intermetallic PdPtZnPb (Cmcm), (010) face
functional: r²SCAN
γ$_{surf}$: 0.52 J/m²

tungsten indium phosphide W$_{17}$InP$_{2}$ (P4/mmm)
functional: r²SCAN
remark: with most of the surface rearranged
area-averaged γ of the equilibrium crystal shape (ECS): 0.47 J/m²
surface area fraction of the dominant form on the equilibrium crystal shape: 88 %
flatness of the Wulff construction: 15.33
elongation of the equilibrium morphology: 1
equilibrium morphology sphericity: 0.35

ordered Rb$_{0.5}$Na$_{1.5}$Lu$_{2}$HfO$_{6}$ (C2/m)
functional: HSE
calculated direct band gap: 5.84 eV

sodium magnesium indium telluride NaMg$_{3}$InTe$_{5}$ (P2$_{1}$3)
functional: GGA-PBEsol
formation energy from the elements: -0.69 eV/atom

sodium copper rhodium oxide NaCu$_{4}$Rh$_{8}$O$_{16}$ (P$\bar{6}$m2)
functional: r²SCAN
calculated VBM–CBM gap: 0.00 eV

tungsten rhenium germanide W$_{5}$Re$_{2}$Ge$_{2}$ (I4/mmm), (001) face
functional: r²SCAN
work function φ: 4.45 eV

AuGe$_{6}$LuPt$_{5}$Ti$_{5}$ (Pmm2)
functional: r²SCAN
density ρ: 10.25 g cm⁻³
decomposition energy ΔE$_{d}$ (compound minus competing phases): 40 meV/atom
cohesive energy (E$_{coh}$): 5.51 eV/atom

Sr2NiBi (Pnma), (101) surface
functional: GGA-PBEsol
work function φ: 3.12 eV

LiScRuTe (F-43m)
functional: HSE
calculated VBM–CBM gap: 0.66 eV

molybdenum beryllium boride Mo$_{4}$Be$_{3}$B$_{5}$ (P6$_{3}$/mmc), (20$\bar{2}$1) face
functional: DFT-LDA
γ$_{surf}$: 3.11 J/m²

ordered GeSe$_{0.5}$S$_{0.5}$ (Pmn2$_{1}$)
functional: r2SCAN+rVV10
magnetization M: 0.00 μ_B/atom

lead oxide PbO$_{2}$ (Pnma)
functional: r²SCAN
mean atomic volume: 14.7 Å³/atom
observed: PbO2 (P42/mnm): volume 13.87 Å³/atom (diffraction)

intermetallic PdAg$_{2}$ (I4/mmm)
functional: r2SCAN+rVV10
density ρ: 11.09 g cm⁻³
decomposition energy ΔE$_{d}$ (compound minus competing phases): 13 meV/atom
cohesive energy (E$_{coh}$): 3.66 eV/atom
density of states at the Fermi level: 0.34 per eV per atom

Se$_{2}$Si (I$\bar{4}$2d), (112) face
functional: r²SCAN
γ$_{surf}$: 0.58 J/m²

SbO$_{2}$(OH)·H$_{2}$O (P2$_{1}$)
functional: r2SCAN+rVV10
shear elastic modulus: 49 GPa
elastic modulus: 121 GPa

AlCS$_{2}$Ta$_{2}$ (P6$_{3}$/mmc)
functional: r2SCAN+rVV10
density ρ: 9.17 g cm⁻³
cohesive energy (E$_{coh}$): 6.43 eV/atom
density of states at the Fermi level: 0.322 per eV per atom